{"compound": "NaZnHF₂", "space_group": "Pmmm", "method": "PBEsol", "density [g/cm3]": 3.848, "mean nearest-neighbour distance [Å]": 2.020, "lattice constant a [Å]": 2.969, "b [Å]": 3.229, "unit-cell parameter c [Å]": 5.733, "avg. NN distance at the F site (2 neighbors) [Å]": 2.162}
{"compound": "NbMoSi₄", "space_group": "Cmmm", "method": "PBEsol", "density [g/cm3]": 6.016, "mean nearest-neighbour distance [Å]": 2.640, "lattice constant a [Å]": 4.561, "b [Å]": 7.995, "unit-cell parameter c [Å]": 4.560, "avg. NN distance at the Nb site (10 neighbors) [Å]": 2.645}
{"compound": "HfCoNiSi₂", "space_group": "C2", "method": "PBE", "density [g/cm3]": 8.672, "mean nearest-neighbour distance [Å]": 2.371, "lattice constant a [Å]": 5.283, "b [Å]": 15.82, "unit-cell parameter c [Å]": 5.516, "β (conventional cell) [deg]": 118.6}
{"compound": "rock-salt ScP", "space_group": "Fm-3m", "expt.": "density = 3.365 g/cm³ (NaCl type, powder, x-ray density), a = 5.312 Å (X-ray diffraction)", "method": "PBEsol", "density [g/cm3]": 3.479, "mean nearest-neighbour distance [Å]": 2.627, "lattice constant a [Å]": 5.253, "avg. NN distance at the Sc site (6 neighbors) [Å]": 2.627}
{"compound": "Ba₂CaFeO₄", "space_group": "Pmmm", "method": "PBEsol", "density [g/cm3]": 5.378, "mean nearest-neighbour distance [Å]": 2.167, "lattice constant a [Å]": 3.734, "b [Å]": 4.309, "unit-cell parameter c [Å]": 8.340, "avg. NN distance at the Ba site (8 neighbors) [Å]": 2.826}
{"compound": "HfSiO₄", "space_group": "P6₃mc", "expt.": "HfSiO4 (tetragonal, I41/amd): density = 7 g/cm³ (298 K)", "method": "r2SCAN", "density [g/cm3]": 3.263, "mean nearest-neighbour distance [Å]": 1.671, "lattice constant a [Å]": 5.802, "unit-cell parameter c [Å]": 9.446, "avg. NN distance at the Hf site (4 neighbors) [Å]": 1.931}
{"compound": "Cs₂HfCl₃I₃", "space_group": "R3m", "method": "PBEsol", "density [g/cm3]": 4.488, "mean nearest-neighbour distance [Å]": 2.884, "lattice constant a [Å]": 7.973, "unit-cell parameter c [Å]": 18.77, "avg. NN distance at the Hf site (3 neighbors) [Å]": 2.416}
{"compound": "Sb2RuAlO6", "space_group": "C2/m", "method": "PBEsol", "density [g/cm3]": 6.668, "mean nearest-neighbour distance [Å]": 1.939, "lattice constant a [Å]": 5.794, "b [Å]": 5.311, "unit-cell parameter c [Å]": 7.577, "β (conventional cell) [deg]": 92.75}
{"compound": "CoRuAl₂", "space_group": "P4/mmm", "method": "PBE", "density [g/cm3]": 7.016, "mean nearest-neighbour distance [Å]": 2.531, "lattice constant a [Å]": 2.943, "unit-cell parameter c [Å]": 5.847, "avg. NN distance at the Ru site (14 neighbors) [Å]": 2.726}
{"compound": "WTaS₄", "space_group": "P-3m1", "method": "PBE+D3(BJ)", "density [g/cm3]": 7.540, "mean nearest-neighbour distance [Å]": 2.437, "lattice constant a [Å]": 3.228, "unit-cell parameter c [Å]": 24.07, "avg. NN distance at the Ta site (6 neighbors) [Å]": 2.452}
{"compound": "Pb₂SnTiO₆", "space_group": "Fm-3m", "method": "PBEsol", "density [g/cm3]": 8.810, "mean nearest-neighbour distance [Å]": 2.134, "lattice constant a [Å]": 7.992, "avg. NN distance at the Sn site (6 neighbors) [Å]": 2.047}
{"compound": "CoNbMo₂O₁₀", "space_group": "P4mm", "method": "PBE", "density [g/cm3]": 4.129, "mean nearest-neighbour distance [Å]": 1.757, "lattice constant a [Å]": 6.971}
{"compound": "Co₃Pt₄Sn₄", "space_group": "P3m1", "method": "PBEsol", "density [g/cm3]": 13.51, "mean nearest-neighbour distance [Å]": 2.579, "lattice constant a [Å]": 4.333, "unit-cell parameter c [Å]": 10.82, "d_avg (Pt site to first-shell neighbours) [Å]": 2.826}
{"compound": "CrZrCN", "space_group": "Cm", "method": "PBEsol", "density [g/cm3]": 6.782, "mean nearest-neighbour distance [Å]": 2.136, "lattice constant a [Å]": 5.372, "b [Å]": 3.156, "unit-cell parameter c [Å]": 5.218, "β (conventional cell) [deg]": 110.5}
{"compound": "In₂S₃", "space_group": "Cc", "expt.": "In2S3 (I41/amd): density = 4.63 g/cm³", "method": "PBEsol", "density [g/cm3]": 4.272, "mean nearest-neighbour distance [Å]": 2.455, "lattice constant a [Å]": 11.94, "b [Å]": 6.932, "unit-cell parameter c [Å]": 7.341, "β (conventional cell) [deg]": 123.5}
{"compound": "ZrP₅", "space_group": "Cmcm", "method": "PBE+D3(BJ)", "density [g/cm3]": 4.202, "mean nearest-neighbour distance [Å]": 2.335, "lattice constant a [Å]": 3.648, "b [Å]": 9.531, "unit-cell parameter c [Å]": 11.19, "d_avg (P site to first-shell neighbours) [Å]": 2.523}
{"compound": "AgLiMnS₂", "space_group": "I-4m2", "method": "PBEsol", "remark": "not the ground state", "density [g/cm3]": 4.585, "mean nearest-neighbour distance [Å]": 2.500, "lattice constant a [Å]": 3.821, "unit-cell parameter c [Å]": 11.60, "avg. NN distance at the Mn site (4 neighbors) [Å]": 2.349}
{"compound": "MoRe", "space_group": "Cmmm", "system": "at 16 GPa", "method": "PBE", "density [g/cm3]": 15.99, "mean nearest-neighbour distance [Å]": 2.669, "smallest separation between any molybdenum atom and another atom [Å]": 2.669}
{"compound": "ordered HgSe₀.₅Te₀.₅", "space_group": "R3m", "method": "PBEsol", "density [g/cm3]": 7.942, "mean nearest-neighbour distance [Å]": 2.701, "lattice constant a [Å]": 4.480, "unit-cell parameter c [Å]": 21.93, "avg. NN distance at the Hg site (4 neighbors) [Å]": 2.744}
{"compound": "Zr₃ZnN", "space_group": "Cmcm", "method": "PBE", "density [g/cm3]": 6.813, "mean nearest-neighbour distance [Å]": 2.376, "lattice constant a [Å]": 3.350, "b [Å]": 11.53, "unit-cell parameter c [Å]": 8.912, "avg. NN distance at the Zn site (8 neighbors) [Å]": 2.888}
{"compound": "AuMnSb", "space_group": "P4/nmm", "method": "PBEsol", "density [g/cm3]": 11.05, "mean nearest-neighbour distance [Å]": 2.763, "lattice constant a [Å]": 3.839, "unit-cell parameter c [Å]": 7.619, "avg. NN distance at the Mn site (9 neighbors) [Å]": 2.807}
{"compound": "CsNiCl₃", "space_group": "P6₃/mmc", "expt.": "a = 7.18, c = 5.93 Å (hexagonal)", "method": "PBEsol", "density [g/cm3]": 3.897, "mean nearest-neighbour distance [Å]": 2.605, "lattice constant a [Å]": 7.084, "unit-cell parameter c [Å]": 5.844, "avg. NN distance at the Ni site (6 neighbors) [Å]": 2.370}
{"compound": "PtSi", "space_group": "P63/mmc", "expt.": "PtSi (orthorhombic, Pnma): density = 12.4 g/cm³ (298 K)", "method": "PBEsol", "density [g/cm3]": 11.83, "mean nearest-neighbour distance [Å]": 2.513, "lattice constant a [Å]": 3.705, "unit-cell parameter c [Å]": 5.271, "smallest separation between any platinum atom and another atom [Å]": 2.513}
{"compound": "Mn₂OS", "space_group": "R-3m", "method": "PBE", "density [g/cm3]": 4.849, "mean nearest-neighbour distance [Å]": 2.329, "lattice constant a [Å]": 3.398, "unit-cell parameter c [Å]": 16.23, "avg. NN distance at the Mn site (6 neighbors) [Å]": 2.389}
{"compound": "Cu₂ClF", "space_group": "P4/mmm", "method": "r2SCAN", "density [g/cm3]": 5.434, "lattice constant a [Å]": 3.525, "unit-cell parameter c [Å]": 4.466, "avg. NN distance at the Cu site (6 neighbors) [Å]": 2.406}
{"compound": "HgBr", "space_group": "I4₁/amd", "expt.": "HgBr (I4/mmm): density = 7.51 g/cm³", "method": "PBE+D3(BJ)", "remark": "doubtful", "density [g/cm3]": 7.714, "mean nearest-neighbour distance [Å]": 2.823, "lattice constant a [Å]": 7.031, "avg. NN distance at the Hg site (2 neighbors) [Å]": 2.881}
{"compound": "TaOS", "space_group": "Cmmm", "method": "PBEsol", "density [g/cm3]": 8.390, "mean nearest-neighbour distance [Å]": 2.170, "lattice constant a [Å]": 6.713, "b [Å]": 8.508, "unit-cell parameter c [Å]": 3.174, "d_avg (Ta site to first-shell neighbours) [Å]": 2.051}
{"compound": "ordered Ge₀.₇₅Sn₀.₂₅O₂", "space_group": "P2/m", "method": "PBEsol", "density [g/cm3]": 6.366, "mean nearest-neighbour distance [Å]": 1.911, "lattice constant a [Å]": 4.500, "b [Å]": 2.975, "unit-cell parameter c [Å]": 9.052, "β (conventional cell) [deg]": 90.33}
{"compound": "ordered Hf₀.₄Zr₀.₆Se₂", "space_group": "C2/m", "method": "PBE", "density [g/cm3]": 7.053, "mean nearest-neighbour distance [Å]": 2.689, "lattice constant a [Å]": 12.64, "b [Å]": 5.003, "unit-cell parameter c [Å]": 12.01, "β (conventional cell) [deg]": 118.3}
{"compound": "Ta₂Mo₃Co₃", "space_group": "Amm2", "method": "PBE", "density [g/cm3]": 11.83, "mean nearest-neighbour distance [Å]": 2.580, "lattice constant a [Å]": 4.379, "b [Å]": 5.211, "unit-cell parameter c [Å]": 10.17, "avg. NN distance at the Ta site (12 neighbors) [Å]": 2.773}
{"compound": "AlC", "space_group": "P6₃/mmc", "method": "PBEsol", "density [g/cm3]": 2.848, "mean nearest-neighbour distance [Å]": 2.006, "lattice constant a [Å]": 3.475, "unit-cell parameter c [Å]": 4.349, "avg. NN distance at the Al site (5 neighbors) [Å]": 2.073}
{"compound": "Cs₂LiGaCl₆", "space_group": "R-3m", "method": "PBEsol", "density [g/cm3]": 3.561, "mean nearest-neighbour distance [Å]": 2.636, "lattice constant a [Å]": 7.143, "unit-cell parameter c [Å]": 35.15, "avg. NN distance at the Ga site (6 neighbors) [Å]": 2.383}